Simulation summary

At the GGA-PBEsol level, Ca3 Pd8 Pt1 (R-3m) shows an average volume per atom of 17.8 A^3/atom.
At the PET-MAD-S 1.6 (machine-learned potential) level, Li2SiF6 (lithium silicofluoride) (P321) shows an average volume per atom of 9.6 A^3/atom.
According to MACE-MPA-0 (machine-learned potential), MnNF (Pmn21) (at 4 GPa) has an average volume per atom of 11.3 A^3/atom.
At the r²SCAN level, As3 B4 Ga1 P1 Sb1 (P1) ((100)-plane biaxial strain: +1%) shows an average volume per atom of 15.9 A^3/atom.
According to GGA-PBEsol, Cu1 Ga4 Ru3 (R-3m) has an average volume per atom of 13.3 A^3/atom.
At the vdW-DF2 level, SrZnO2 (strontium zincate) (R-3m) ((10-10)-plane biaxial strain: -2%) shows an average volume per atom of 19.8 A^3/atom. As measured, unstrained SrZnO2 (Pnma) has a volume of 13.90 Å³/atom (diffraction).
At the r²SCAN+rVV10 level, Br2 H2 O1 S1 Zr2 (Pm) shows an average volume per atom of 17.2 A^3/atom.
According to r²SCAN, Bi1 Hg3 I3 (Pm) (-4.5% strain applied along the [010] axis) has an average volume per atom of 40.5 A^3/atom.
According to GGA-PBEsol, MoMnFeGa (F-43m) has an average volume per atom of 12.2 A^3/atom.
At the optPBE-vdW level, Ag5 La4 Zn1 (Amm2) shows an average volume per atom of 26.4 A^3/atom.
At the rMS-RPBEl level, Cu3 Ga5 Ru1 (I-4m2) shows an average volume per atom of 15.6 A^3/atom.
At the r²SCAN level, Bi2 Cd1 Cs1 Mg1 Na1 (Pmm2) shows an average volume per atom of 36.5 A^3/atom.